Computed values

* trigonal Ba3FeBi2O9 (P-3m1): DFT-HSE06 transverse elastic wave velocity in the polycrystal 3.127 km s⁻¹, Debye temperature from elastic constants 421.9 K
* orthorhombic Ag5Li (Pmmm): MACE-MPA-0 (machine-learned potential) (remark: without LO-TO splitting) maximum zone-center phonon frequency (no LO-TO splitting) 285 cm-1
* Li2MgCdBiSb (Pmm2), +3.6% shear strain between [001] and [100]: DFT-PBEsol (remark: without LO-TO splitting) maximum zone-center phonon frequency (no LO-TO splitting) 310 cm-1
* rhombohedral Ca2CuZn3 (R-3m): DFT-PBEsol C33 102.6 GPa, C44 28.74 GPa, polarization-averaged intraband plasma energy 5.722 eV, basal-plane Drude plasma energy ħω_p 5.941 eV, c-axis Drude plasma frequency 5.256 eV, bulk resistivity × MFP, directional mean 10.83 10⁻¹⁶ Ω m²
* cubic Cs2AgGaCl6 (Fm-3m): GW (G0W0@r²SCAN) calculated smallest direct gap 2.995 eV
* triclinic Au2In7Sn (P1): DFT-HSE06 atomic volume 25.1 A^3/atom
* rhombohedral MgSnBr6 (R-3), +1.5% (0001) biaxial strain: DFT-PBEsol lowest q = 0 optical phonon frequency ν_opt (minus sign if imaginary) 47.14 cm-1
* monoclinic La2HfZrO7 (Cm), at 10 GPa: DFT-r2SCAN static dielectric constant κ 24.0
* rhombohedral ordered GaP0.6Sb0.4 (R3m), +3% (11-20) biaxial strain: SCAN calculated E_gap 0.00 eV
* monoclinic WTi5 (C2/m): HSE12s electronic DOS in a window of about ±0.2 eV centered on the Fermi energy 0.728 states/eV per atom
* rhombohedral ordered In0.2Al0.8N (R-3m), -1.6% (0001) biaxial strain: DFT-HSE06 calculated smallest direct gap 4.654 eV [observed: In0.2Al0.8N (alloy, P63mc): band gap = 4.24 eV (film, along c, 300 K, spectroscopic ellipsometry)]
* rhombohedral ZnIn4P4S (R3m): PET-OMat-S (machine-learned potential) E_f -0.32 eV/atom